Sr$_2$TiFeO$_6$ (space group No. 225), fixed Sr$_2$RuFeO$_6$ cell by HSE06 → theoretical band-gap energy 0.00 eV
AlB3N2P2 (space group P-6m2), on the lattice of GaB3N2P2 by rVV10 (remark: doubtful: the gap is so narrow that the bands may be crossed or inverted) → theoretical minimum direct energy gap 0.108 eV
YGaN$_2$ (space group No. 156) by PBEsol → cell volume per atom 14.6 Å^3/atom
Cu3N (space group Pm-3m), -3.6% uniaxial strain along [001] by PBEsol → cell volume per atom 13.3 Å^3/atom; vs measured: unstrained Cu3N (Pm-3m): volume = 13.87 Å³/atom (diffraction)
NaSn$_2$As$_2$ (space group No. 166), at 3 gigapascals by PBEsol → density of states within about 0.2 eV of the Fermi energy 0.313 states/eV per atom
Ag3TaSe2Te2 (space group Cmm2) by PBEsol → cell volume per atom 29.8 Å^3/atom
zinc-blende BP (space group F-43m) by PBEsol → reciprocal of the direction-averaged inverse hole effective mass 0.276 m₀
FeB (space group No. 141) by MACE-MPA-0 (machine-learned potential) → cell volume per atom 7.8 Å^3/atom; vs measured: FeB (Pnma): volume = 8.23 Å³/atom (300 K, diffraction)
β-Ta (space group No. 136), -1% uniaxial deformation along [001] by spline MEAM (force field) → cell volume per atom 18.5 Å^3/atom; vs measured: unstrained Ta (P-421m): volume = 18.44 Å³/atom (295 K, diffraction)
RuCoB$_2$ (space group No. 119) by PET-OMat-S (machine-learned potential) → minimum optical phonon frequency ω$_{min}$ at the Γ point (imaginary modes negative) 93.28 cm^-1
MnPSe$_3$, nanosheet by PBE (remark: not the ground state) → nearest-neighbor distance averaged over all atoms 2.322 Å, thickness between the outermost atoms 3.408 Å, lattice constant a 6.401 Å, average distance from the Se site to the atoms in its nearest-neighbour shell 2.221 Å
In$_2$GaAs$_3$ (space group No. 119), (001) plane strained biaxially by +3%, remaining dimensions unchanged by PBEsol → energy difference ΔE with respect to the unstrained lattice 17.67 meV/atom, average in-plane stress (σ$_{xx}$ + σ$_{yy}$)/2 (tensile > 0) 3.397 GPa
ordered WGe$_{0.5}$Si$_{1.5}$ (space group No. 109), +1% uniaxial deformation along [001] by LDA → density of states within about 0.4 eV of the Fermi energy 0.169 states/eV per atom, energy difference ΔE with respect to the unstrained lattice 1.970 meV/atom, uniaxial stress (+ tensile, − compressive) 4.610 GPa
InAlO3 (space group R-3c) by PBEsol → elastic stiffness constant C$_{13}$ 95.46 GPa, elastic stiffness constant C$_{33}$ 304.4 GPa, elastic stiffness constant C$_{44}$ 93.04 GPa, polycrystalline Poisson's ratio ν (Hill average) 0.328, polycrystalline longitudinal elastic wave velocity v$_l$ 6.867 km s⁻¹, shear sound speed (polycrystalline) 3.474 km s⁻¹
scheelite (CaWO$_4$), at 6 gigapascals by HSEsol → theoretical band-gap energy 5.63 eV
TiSi (space group No. 65), under biaxial strain of +1% in the (010) plane by optB86b-vdW → cell volume per atom 14.5 Å^3/atom
BeZn$_3$Te$_4$ (space group No. 156), [1$\bar{1}$00], [0001] shear strain component = +1.8% by PET-OMat-S (machine-learned potential) → energy difference ΔE with respect to the unstrained lattice 0.563 meV/atom, τ$_{shear}$ 0.361 GPa
Rb₂CsScF₆ (space group I4/m), -1.2% biaxial strain in the (110) plane by LDA (remark: doubtful) → reciprocal of the direction-averaged inverse hole effective mass 2.622 m₀
ScGa (space group No. 221) by r2SCAN → cell volume per atom 18.7 Å^3/atom; vs measured: ScGa (Cmcm): volume = 19.98 Å³/atom (diffraction)
K6ZnTe4 (space group P63mc) by PBE → cell volume per atom 40.2 Å^3/atom
InAl$_2$BN$_4$ (space group No. 156) by revTPSS → theoretical band-gap energy 1.00 eV
ordered In$_{0.75}$Ga$_{0.25}$Se (space group No. 156) by MACE-MPA-0+D3(BJ) (machine-learned potential) → elastic stiffness constant C$_{44}$ 10.19 GPa
OsCo (space group No. 221) by SCAN → density of states within about 0.2 eV of the Fermi energy 0.765 states/eV per atom, mean magnitude of the group velocity on the Fermi surface 5.845 10⁵ m/s, spin polarisation in the vicinity of the Fermi level -16.50 %, largest local spin magnetic moment μ$_{spin}$ 1.715 μB
CrTa (space group No. 65), fixed GaTa cell by PBE → nearest-neighbor distance averaged over all atoms 2.772 Å, average distance from the Cr site to its 12 nearest neighbors 2.893 Å